Calculated properties

Crystal; Space group; System; Functional; V/N [Å³/atom]; measured
TiWO5; I4mm; -; PET-MAD-S 1.6 (machine-learned potential); 17; -
Ta2W2Mo; Fmm2; -2.4% strain applied along the [001] axis; GGA-PBEsol; 16; -
ReMoO6; P21/m; -; PET-MAD-S 1.6 (machine-learned potential); 13; -
Mo2NbCN2; Pm; -3.6% biaxial strain in the (001) plane; GGA-PBEsol; 11; -
TiPdZn2; P4/mmm; biaxially strained by +0.8% in the (100) plane; MACE-MPA-0 (machine-learned potential); 15; -
ordered Ge0.875Sn0.125; P3m1; biaxially strained by +1% in the (0001) plane; GGA-PBEsol; 25; -
tetragonal barium peroxide; -; -; r²SCAN; 17; volume = 16.52 Å³/atom (diffraction)
delta-MoN; P63mc; +3.6% uniaxial strain along [0001]; GGA-PBEsol; 10; unstrained MoN (P63mc): volume = 10.01 Å³/atom (diffraction)
Zr2TiO6; I4/mmm; -; SevenNet-l3i5 (machine-learned potential); 11; -
NbBi; I41md; biaxially strained by +0.8% in the (001) plane; DFT-LDA; 22; -
Ta2VC3; Immm; -; GGA-PBEsol; 10; -
Cu2O; Pn-3m; -; DFT-LDA; 12; volume = 12.97 Å³/atom (diffraction)
L10 NiFe; P4/mmm; biaxially strained by +2% in the (001) plane; SevenNet-l3i5 (machine-learned potential); 11; unstrained NiFe (P4/mmm): volume = 11.49 Å³/atom (diffraction)
anti-NiAs-type niobium mononitride; -; -; optB86b-vdW; 11; volume = 10.55 Å³/atom (diffraction)
Si; Ia-3; -; PET-OMAD-S (machine-learned potential); 18; volume = 18.26 Å³/atom (diffraction)
NbTi3Si3Ge; Pm; -1% strain applied along the [100] axis; GGA-PBEsol; 15; -
ordered Ga0.75Al0.25As; Pc; -; PET-OMat-S+D3(BJ) (machine-learned potential); 23; -
ZrNb2N3; P-3m1; -; MACE-MPA-0 (machine-learned potential); 11; -
Y2Ge2Te5; P-3m1; -; DFT-LDA; 29; -
BeZnO2; P3m1; -; SevenNet-0 (machine-learned potential); 10; -
Ce2HfO6; P-3m1; -; MACE-MPA-0+D3(BJ) (machine-learned potential); 12; -
Y3AlN4; Cmmm; ordered Immm structure with 42% unlike-atom pairs; GGA-PBEsol; 13; -
ScSn2; I41/amd; -; PET-OMat-S (machine-learned potential); 24; -
zinc-blende ZnO; -; -; GGA-PBEsol; 12; ZnO (P63mc): volume = 11.80 Å³/atom (diffraction)